Within PBEsol+D3(BJ), a two-dimensional (2D) nanosheet of Bi2Se2Te (ε_biax = -0.75% in plane) is found to have a strain energy per atom of 1.089 meV atom⁻¹ and a mean in-plane 2D stress (positive = tensile) of -0.639 N/m.
Within PBE+D3(BJ), HfPtS2Se2 in Pm (shear strain of +4.5% between the [010] and [100] directions) is found to have a theoretical band gap of 0.37 eV.
SrAl6HfO12 in C2 ((001) biaxial strain, ε = -0.75%) was studied in SevenNet-l3i5+D3(BJ) (machine-learned potential), where its cell volume per atom equals 11.8 Å³/atom.
Sr2TiRuO6 in I4/m (using the Sr2ZrRuO6 cell parameters) was studied in DFT-PBE, where its net spin moment equals 0.20 Bohr magnetons per atom.
Na6MnP4 in P63mc was studied in DFT-PBE, where its a equals 9.043 Å and its lattice parameter c equals 7.046 Å.
rock-salt cesium chloride in Fm-3m ((001) biaxial strain, ε = -2%) was studied in PBEsol+SOC, where its strain energy per atom equals 4.826 meV atom⁻¹ and its direction-averaged in-plane stress σ_ip (positive for tension) equals -0.902 GPa.
Within MACE-MPA-0 (machine-learned potential), alpha-quartz SiO2 in P3221 is found to have a cell volume per atom of 13.4 Å³/atom. As measured, it has a volume of 12.58 Å³/atom (diffraction).
Within DFT (LDA), Hf2SnGeO8 in Cmmm (-0.5% biaxial strain in the (001) plane) is found to have a theoretical band gap of 1.89 eV.
PdNi3SiGe3 in Pm was studied in DFT-PBEsol, where its a equals 5.438 Å, its cell length b equals 3.407 Å, its lattice parameter c equals 5.831 Å, its density ρ equals 8.122 g/cm3, its average nearest-neighbor distance equals 2.344 Å and its ∠(a, c) of the conventional cell equals 90.26 °.
SnGe3Te4 in Cm (-1.5% biaxial strain in the (001) plane) was studied in DFT-PBEsol (remark: doubtful: this method may have relaxed the cell to another structure than the given one), where its cell volume per atom equals 27.1 Å³/atom.
Within PET-OMat-S (machine-learned potential), KHgCO3F in P-6m2 is found to have a wavenumber of the lowest-lying optical phonon at the Brillouin zone centre (negative if imaginary) of -246.2 cm^-1.
scandium tantalate in P2_1 was studied in mBJ, where its theoretical direct band gap equals 4.466 eV.